DFT results

GGA-PBE run on Hf2Si2SeS (P4mm), +1.5% uniaxial strain along [001] finished: average volume per atom = 18 A^3/atom
PET-OMat-S (machine-learned potential) run on ScBi2AlO6 (R3) finished: Hill-averaged shear modulus G_H = 55.94 GPa, modulus of elasticity (Hill average) = 143.8 GPa, elastic stiffness coefficient c11 = 229.2 GPa, elastic stiffness coefficient c12 = 112.2 GPa, elastic stiffness coefficient c13 = 46.99 GPa, elastic stiffness coefficient c33 = 168.1 GPa
AM05 run on Co2NiCu (R3m), +0.8% biaxial strain in the (10-10) plane finished: magnetization M = 0.9 Bohr magnetons per atom
PET-OMat-S (machine-learned potential) run on tetragonal PbTiO3 (P4mm), -1.2% uniaxial strain along [100] finished: average volume per atom = 14 A^3/atom [lab value: unstrained PbTiO3 (P4mm): volume = 12.62 Å³/atom (298 K, diffraction)]
LDA run on Tl2Ga2Se3Te (P3m1) (remark: doubtful: it includes the strain energy of another functional's geometry) finished: heat of formation = -0.3 eV atom⁻¹
LDA run on Nb2Si6C5Ge3 (P3m1) finished: calculated energy gap = 0.0 eV
PET-OMat-S+D3(BJ) (machine-learned potential) run on W2SSe3 (P-3m1) finished: average volume per atom = 19 A^3/atom
GGA-PBEsol run on Sn2GeSi (Pmm2), +1.5% equibiaxial strain in (001) finished: unit cell dimension a = 4.293 Å, b = 4.350 Å, length of lattice vector c = 6.002 Å, theoretical density = 5.010 g/cc, mean distance to the closest neighbouring atom = 2.567 Å, minimum distance from Sn to its nearest neighbors = 2.613 Å